Simulation summary

| crystal | symmetry | system | method | cell volume per atom [Å³/atom] | experiment |
|---|---|---|---|---|---|
| orthorhombic PtSi | - | - | PET-OMat-S (machine-learned potential) | 15.3 | volume 14.79 Å³/atom (diffraction) |
| KCoNiIn9 | No. 187 | +1.2% biaxial strain in the (10-10) plane | GGA-PBEsol | 23.4 | - |
| Be4La2YScO10 | No. 1 | -1% uniaxial strain along [001] | PET-OMat-S (machine-learned potential) | 11.1 | - |
| Co2NiSi6 | Immm | - | GGA-PBEsol | 12.6 | - |
| HfSnSe4 | P-3m1 | - | PBE+D3(BJ) | 25.0 | - |
| CaCdGeP2 | No. 186 | -1% uniaxial strain along [11-20] | r²SCAN | 23.2 | - |
| SnZnSeTe | No. 6 | -3% biaxial strain in the (001) plane | GGA-PBEsol | 26.0 | - |
| W2Se3Te | P3m1 | - | PBE+D3(BJ) | 20.9 | - |
| IrCo2 | No. 15 | - | GGA-PBE | 12.2 | - |
| TiMoN2 | No. 123 | - | PET-OMAD-S (machine-learned potential) | 9.6 | - |
| TaAs | No. 194 | - | GGA-PBE | 17.6 | - |
| PtIrCu2 | No. 160 | - | optB88-vdW | 13.8 | - |
| MgSc2C2 | No. 187 | - | revTPSS | 15.7 | - |
| Mn2P2S3Se3 | No. 146 | -0.5% biaxial strain in the (0001) plane | r2SCAN+rVV10 | 21.7 | - |
| Pt10Zn3Sn3 | Amm2 | -1.2% biaxial strain in the (100) plane | SevenNet-0 (machine-learned potential) | 16.5 | - |
| Cu3VO4 | I-42m | - | MACE-MPA-0 (machine-learned potential) | 12.2 | - |